Calculated properties

In₅GaNAs₅ in Cm, at 4 GPa | PET-OMat-S (machine-learned potential) | volume 24.4 Å3/atom
L21 TiCu₂Al, +2.4% equibiaxial strain in (111) | EAM (force field) | volume 15.1 Å3/atom; vs experimental value: unstrained TiCu2Al (Fm-3m): volume = 13.66 Å³/atom (diffraction)
La4Pd3Rh in P-1, +2% biaxial strain in the (001) plane | r²SCAN | volume 25.5 Å3/atom
Ga₃AlSe₃S in P3m1, at 4.5 GPa | rev-vdW-DF2 | volume 21.7 Å3/atom
UIr₃B₂ in P6/mmm, uniaxially strained by +1.5% along [0001] | HSE | volume 13.5 Å3/atom; vs experimental value: unstrained UIr3B2 (P6/mmm): volume = 13.24 Å³/atom (diffraction)
Ta₃Co₄Al in P4/mmm | EAM (force field) | volume 13.7 Å3/atom
Ni₄IrCu₂ in C2/m | r²SCAN | volume 11.3 Å3/atom
B₂Al₄P₃Sb₃ in P4̄m2 | PET-MAD-S 1.6+D3(BJ) (machine-learned potential) | volume 20.9 Å3/atom
BaMgZnGa₂ in I4̄m2 | MACE-MPA-0 (machine-learned potential) | volume 24.5 Å3/atom
Pd2AuTe6 in P-31m, +2.4% biaxial strain in the (0001) plane | GGA-PBEsol | volume 24.8 Å3/atom
Zn₃Cd₅Se₄Te₄ in Cm | PET-OMat-S (machine-learned potential) | volume 30.5 Å3/atom
BaNiPb₂ in Cmcm, uniaxially strained by -0.5% along [100] | r²SCAN | volume 28.3 Å3/atom